DFT results

At the r2SCAN meta-GGA level, Mn₃Co₂RuAs₃ (Amm2, No. 38) shows a volume of 13.7 Å³ per atom. According to r²SCAN+rVV10, BaZrSe₃ (Fddd, No. 70) has a volume of 31.7 Å³ per atom. At the r²SCAN+U level, Cs2NiCoO4 (C2) shows a volume of 17.9 Å³ per atom. According to r2SCAN meta-GGA, CaMn2F6 (Immm) has a volume of 12.1 Å³ per atom. According to r2SCAN meta-GGA, Cs2Ag3ZrF12 (R-3m) has a volume of 19.3 Å³ per atom. According to DFT (PBE), Rb3Mo2Cl9 (R3m) has a volume of 30.3 Å³ per atom. As measured, Rb3Mo2Cl9 (P63/mmc) has a volume of 27.00 Å³/atom (diffraction). According to DFT (PBE), ZrTa₄C₅ (I4/m, No. 87) has a volume of 11.5 Å³ per atom. According to r²SCAN+rVV10, rock salt GaN has a volume of 9.3 Å³ per atom. When GaN (P63mc) is measured, the volume is 11.52 Å³/atom (diffraction).